Volume: theory against experiment

KTe3O6F (R-3): calculated: DFT-r2SCAN 16.59 Å³/atom; r2SCAN+rVV10 15.99 Å³/atom | experiment: 16.26 Å³/atom (diffraction)
PrTi2Al20 (Fd-3m): calculated: DFT-r2SCAN 17.02 Å³/atom | experiment: 17.35 Å³/atom (298 K, diffraction)
P4Se5 (Pna21): calculated: r2SCAN+D4 26.99 Å³/atom; HSE06+D3 24.76 Å³/atom | experiment: 26.48 Å³/atom (diffraction)
Bi9I2 (P21/m): calculated: r2SCAN+rVV10 37.1 Å³/atom | experiment: 36.59 Å³/atom (diffraction)